Computed values

Ga1 In2 P3 in Cmc2$_{1}$, no. 36; PBE; density: 4.448 g/cm^3; ⟨d$_{NN}$⟩: 2.450 Å; lattice parameter along the a axis: 12.29 Å; b: 7.096 Å; length of lattice vector c: 6.719 Å; avg. NN distance at the P site (4 neighbors): 2.515 Å
Ag1 F6 Mn1 Rb2 in Fm-3m, no. 225; vdW-DF-cx; electronic density of states near the Fermi level (within about 0.2 eV): 0.219 states/eV per atom; DOS spin polarization near E$_{F}$: 100 %; maximum atom-resolved spin moment: 3.663 Bohr magnetons
Mo1 S2 Se2 W1 in P3m1, no. 156, -1% (0001) biaxial strain; GFN1-xTB (tight binding); lowest Γ-point phonon frequency excluding acoustic modes (imaginary reported as negative): 15.23 cm-1
Br1 Cl1 P2 Zr2, sheet, +2% in-plane biaxial strain; AM05 (remark: doubtful); electron affinity: 3.87 eV
Mn1 O4 Tl4 in P-1, no. 2; PBE+U; volume: 20.3 Å³ per atom
Mn3PtAu2Sb3 in P3m1; LDA; magnetic moment per atom: 1.50 Bohr magnetons per atom
Lu1 O6 Pb2 Ta1 in R3, no. 146; HSEsol; theoretical direct gap E$_{g}$,dir: 2.587 eV
PtCu3As2 in P-4m2, +1.5% shear strain between [001] and [110]; LDA (remark: doubtful); σ$_{shear}$: 0.139 GPa
CdI2-type FeBr2 in P-3m1; rev-vdW-DF2; volume: 24.2 Å³ per atom; vs experiment: volume = 25.63 Å³/atom (293 K, diffraction)
cotunnite-type plumbous fluoride; r2SCAN (remark: without LO-TO splitting); maximum zone-center phonon frequency (no LO-TO splitting): 356 cm-1; vs experiment: PbF2 (Fm-3m): highest zone-centre phonon = 257 cm⁻¹ (300 K, Raman scattering)
Cr2 Fe1 N1 Ru1 in P4/mmm, no. 123; PBE; electronic density of states near the Fermi level (within about 0.2 eV): 1.263 states/eV per atom; shear modulus (VRH average): 167.3 GPa; VRH-averaged elastic modulus E: 422.5 GPa; single-crystal elastic constant C11: 566.5 GPa; single-crystal elastic constant C12: 162.0 GPa; single-crystal elastic constant C13: 162.6 GPa
Cd4HgSe2Te3 in Imm2; HSE06+D3(BJ); theoretical direct gap E$_{g}$,dir: 1.001 eV
zinc-blende cadmium(II) selenide in F-43m, no. 216; r2SCAN; Voigt-Reuss-Hill Poisson ratio ν$_{VRH}$: 0.368; longitudinal wave speed c$_{L}$ in a polycrystal: 3.622 km s⁻¹; transverse wave speed c$_{T}$ in a polycrystalline solid: 1.657 km s⁻¹; Debye temperature Θ$_{D}$ from the average sound velocity: 181.1 K; vs experiment: CdSe (P63mc): Poisson's ratio = 0.37, longitudinal speed of sound = 3.68 km/s (polycrystal, 295 K, ultrasonic pulse-echo), transverse speed of sound = 1.54 km/s (single crystal, 300 K, piezoelectrically active shear mode), Debye temperature = 181 K
HfSiO$_{4}$ (hafnium(IV) silicate) in I4$_{1}$md, no. 109; PBE; volume: 10.4 Å³ per atom; vs experiment: HfSiO4 (I41/amd): volume = 10.73 Å³/atom (diffraction)
Al3 As2 In2 P3 in R3m, no. 160, +1.6% (0001) biaxial strain; RPBE; conduction-band effective mass: 0.09 mₑ
Mo1 S1 Se3 W1 in P3m1, no. 156; CHGNet 0.3.0+D3(BJ) (machine-learned potential); volume: 19.2 Å³ per atom
Sr2TiSnO6 in P4/mmm, +6.75% shear strain between [110] and [001]; PBEsol; conduction-band effective mass: 0.41 mₑ
2H-SiC in P63mc, -3% uniaxial strain along [1-100]; PBE (remark: without LO-TO splitting); maximum zone-center phonon frequency (no LO-TO splitting): 828 cm-1; vs experiment: unstrained SiC (3C (zinc blende), F-43m): highest zone-centre phonon = 797.5 cm⁻¹ (292 K, FTIR reflectance)
Ca1 Mg1 O1 S1 in P2$_{1}$/m, no. 11, Pm-ordered, unlike-pair fraction 50%; MACE-MPA-0+D3(BJ) (machine-learned potential); volume: 15.3 Å³ per atom
Ca1 O6 Pb1 Ti2 in P4mm, no. 99; HSE06; theoretical band gap E$_{g}$: 3.38 eV
Hg3 Se1 Te4 Zn2 in R3m, no. 160, -1% (0001) biaxial strain; PBEsol; volume: 30.3 Å³ per atom
TaW2 in Fmmm, +2.4% biaxial strain in the (001) plane; EAM (force field); elastic strain energy: 25.32 meV per atom; mean in-plane stress σ$_{∥}$ (positive = tensile): 9.791 GPa
matlockite (PbFCl) in P4/nmm, no. 129, at 4 gigapascals; SCAN (remark: doubtful); directionally averaged hole effective mass (harmonic mean): 0.882 mₑ
NaScSn2O6 in I-42m; PBE; density: 5.344 g/cm^3; ⟨d$_{NN}$⟩: 2.132 Å; lattice parameter along the a axis: 5.540 Å; length of lattice vector c: 8.129 Å; avg. NN distance at the Sn site (6 neighbors): 2.069 Å